formula & space group & system & functional & result & expt. \\
\hline
Ba₆Hf₅O₁₈Ti & Amm2 & - & DFT-HSE06 & calculated energy gap 4.53 eV & - \\
AsCs₃GeLi₂P₂ & Cm & - & rev-vdW-DF2 & magnetization M 0.00 Bohr magnetons per atom & - \\
Mo₄SiTe₈ & F4̄3m & - & r2SCAN+rVV10 & density ρ 7.40 g cm⁻³; energy relative to the most stable decomposition products 63 meV per atom; cohesion energy 4.00 eV/atom & - \\
NiO₈Re₂ & P2₁3 & - & r2SCAN+U & largest atomic magnetic moment 1.73 Bohr magnetons; magnetization 0.00 T; energetic preference for ferromagnetism over the lowest-lying alternative ordering -2 meV per magnetic atom & - \\
Al₃Co₂GaMn₂ & C2/m & - & DFT-r2SCAN & volume per atom 12.7 Å3/atom & - \\
AsSc & P6₃/mmc & (101̄0) facet & DFT-r2SCAN & adsorption energy of intact NH₃ (r²SCAN) -1.04 eV & - \\
PrPt & Pnma & - & DFT-r2SCAN & density ρ 11.33 g cm⁻³; energy relative to the most stable decomposition products -92 meV per atom; density of states at the Fermi level 0.54 per eV per atom & - \\
O₇SrTe₂ & P3₁ & - & DFT-r2SCAN & bulk elastic modulus 107 GPa & - \\
CaAlTaO5 & C2/c & - & DFT-HSE06 & volume per atom 12.7 Å3/atom & CaAlTaO5 (P21/c): volume = 12.47 Å³/atom (170 K, diffraction) \\
CsN₄TaW & P3̄m1 & (0001) facet & r2SCAN+rVV10 & ionization potential (IP) 2.50 eV & - \\
MgMoO4 & P-1 & - & DFT-r2SCAN & bulk elastic modulus 15 GPa & - \\
T2-Al₂C₂Mg & - & - & DFT-HSE06 & calculated energy gap 2.50 eV & - \\
Al₆NiO₁₂Ti & R3̄ & - & r2SCANh & calculated energy gap 3.82 eV & - \\
B2 MgPd & - & (111) facet & DFT-r2SCAN & surface energy γ 1.41 J/m² & - \\
EuO₄₈Sn₂₂W & Cmm2 & - & DFT-r2SCAN & bulk elastic modulus 193 GPa & - \\
CuO₃V & R3c & - & r2SCAN+U & formation energy per atom -1.73 eV/atom & - \\
CdGaNO & P3̄m1 & - & DFT-r2SCAN & density ρ 7.03 g cm⁻³; cohesion energy 3.64 eV/atom & - \\
Cu₂GeSiTi₂ & Pmn2₁ & (112) facet & DFT-r2SCAN & surface energy γ 1.83 J/m² & - \\
AlCCr₂ MAX phase & P6₃/mmc & (101̄0) facet, spin-restricted & DFT-PBEsol & surface energy γ 2.31 J/m² & - \\
CdIn₁₅O₂₄ & P2/c & - & DFT-r2SCAN & density ρ 7.00 g cm⁻³; energy relative to the most stable decomposition products 28 meV per atom; cohesion energy 4.40 eV/atom & - \\
Ca₇CdSb₁₆Zn₁₆ & C2/m & (001) facet & DFT-r2SCAN & surface energy γ 0.33 J/m² & - \\
GeMg₂P₄Sn & I4̄ & - & DFT-HSE06 & calculated minimum direct band gap 2.27 eV; calculated E_g^SOC 2.25 eV; density ρ 3.22 g cm⁻³; energy relative to the most stable decomposition products 6 meV per atom & - \\
GeO₄W & Pnna & - & DFT-HSE06 & calculated energy gap 2.26 eV & - \\
BSe & P6₃mc & (0001) facet & r2SCAN+rVV10 & semilocal IP 4.77 eV; depth of the conduction band minimum below the vacuum level in semilocal DFT 2.89 eV & - \\